DFT results

compound  space group  case  functional  remark  result  observed
NiCoAl5  R3m  -  PET-OMat-S (machine-learned potential)  -  c44 29.12 GPa; Poisson's ratio (Hill) 0.357; longitudinal acoustic velocity (polycrystalline average) 5.990 km/s; transverse sound velocity v_t of the polycrystalline aggregate 2.821 km/s; Debye temperature derived from elastic moduli 391.3 K  -
RbO3Cl  R3m  +1.6% uniaxial strain along [1-100], other dimensions held  PBE  without LO-TO splitting  highest Γ-point phonon frequency 877 cm⁻¹  -
trigonal TiMoC  P3m1, No. 156  +1% [0001] uniaxial strain  PBE  -  theoretical bandgap energy 0.00 eV  -
orthorhombic perovskite TiFeO3  -  -  PBEsol  not the ground state  average volume per atom 9.8 Å^3/atom  TiFeO3 (R-3): volume 10.53 Å³/atom (diffraction)